Calculations on an isolated Pb solute atom in CoIr2 (Immm, orthorhombic) with r2SCAN meta-GGA yield an enthalpy of solution of Pb of 1.85 eV, a solution enthalpy ΔH_sol of Pb at the solid solubility limit of 1.85 eV and a Pb impurity relaxation volume Ω_rel of 8.6 Å^3.
With HSE06 hybrid DFT, we obtain for AgAl3As2Te2 (P-4m2, tetragonal) a calculated direct band gap of 1.66 eV and a calculated band gap with SOC of 1.49 eV.
Calculations on PtGaSn (F-43m, cubic) with r2SCAN+rVV10 yield a volume per atom of 19.8 Å^3/atom.
Calculations on CaAl2Si2-type BaCd2As2 with r2SCAN+rVV10 yield a heat of formation of -0.80 eV per atom.
With r2SCAN meta-GGA, we obtain for Pr24Mg7Nb (P4/mmm, tetragonal) a crystallographic density Dx of 5.86 g/cm^3, an E_hull (compound itself excluded from the hull) of 81 meV per atom and a DOS at EF of 1.13 per eV per atom.
With r2SCAN+rVV10, we obtain for Sc8CoNi2 (C2/m, monoclinic) a heat of formation of -0.23 eV per atom.
With r2SCAN meta-GGA, we obtain for Ba2PdO4 (I4/mmm, tetragonal) (no spin) a volume per atom of 15.6 Å^3/atom.
Calculations on BiSb24As7S48 (Cm, monoclinic) with r2SCAN meta-GGA yield a heat of formation of -0.26 eV per atom.
Calculations on Ca2In2S5 (P-3m1, trigonal) with HSE06 hybrid DFT yield a calculated band-gap energy of 1.67 eV.
With r2SCAN+rVV10, we obtain for K2Ga4O7 (P-31m, trigonal) an ionisation energy of a hydrogen-like donor of 55.4 meV, a donor Bohr radius of 12.8 angstrom and a static dielectric constant for point-charge screening of 10.2.
With HSE06 hybrid DFT, we obtain for orthorhombic AgInS2 a calculated direct band gap of 1.61 eV and a calculated band gap with SOC of 1.61 eV. Experiment gives it a band gap of 1.98 eV (300 K, polarized electroreflectance).
Calculations on Pb16Ti15MoO48 (Fmm2, orthorhombic) with r2SCAN meta-GGA yield a heat of formation of -2.49 eV per atom.
With r2SCAN meta-GGA, we obtain for the LiInS2(0 1 0) surface (Pna21, orthorhombic) an ionisation energy of 6.45 eV.
With r2SCAN meta-GGA, we obtain for the SrCaO2(1 0 0) surface (I41/amd, tetragonal) a surface formation energy of 0.66 J m-2.
With r2SCAN meta-GGA, we obtain for In2IrO6 (P321, trigonal) a volume per atom of 12.2 Å^3/atom.
With r2SCAN meta-GGA, we obtain for Bi4Ge5IrO18 (Pm, monoclinic) a volume per atom of 14.9 Å^3/atom.
With the study of a defect (r2SCAN+rVV10, against HSE06's band edges), we obtain for Ag_i in Ag2HgGeTeSe3 (Cm, monoclinic) a defect formation energy E_f (EF at midgap, most favorable chemical potentials) of 0.41 eV and an interstitial formation energy at mid-gap (elemental reference) of 0.38 eV.
With r2SCAN+rVV10, we obtain for BaCa2(AsO4)2 (C2/c, monoclinic) (no spin) a crystallographic density Dx of 4.69 g/cm^3 and a cohesive energy (E_coh) of 5.27 eV per atom.
With r2SCAN+rVV10, we obtain for K5AgO2Se (P4/mmm, tetragonal) a volume per atom of 27.8 Å^3/atom.
Calculations on Pb3SnTe4 (R-3m, rhombohedral) with HSE06+D3 yield a calculated band-gap energy of 0.76 eV.
With RPBE, we obtain for the Pr3Cu4Sn4(1 2 1) surface (Immm, orthorhombic) (slab: large) a DFT (RPBE) adsorption energy for H* of -0.325 eV.
Calculations on ZnHfO3 (R3c, rhombohedral) with the study of doping limits (r2SCAN, against HSE06's band edges) yield a p-type dopability limit above the valence band edge of 2.14 eV and an n-type doping limit below the CBM of 1.39 eV.
Calculations on Mg56Si7CN48 (F222, orthorhombic) with HSE06 hybrid DFT yield a calculated band-gap energy of 2.74 eV.
Calculations on Sn2O3 (P21/c) with optB86b-vdW yield a calculated band-gap energy of 1.67 eV.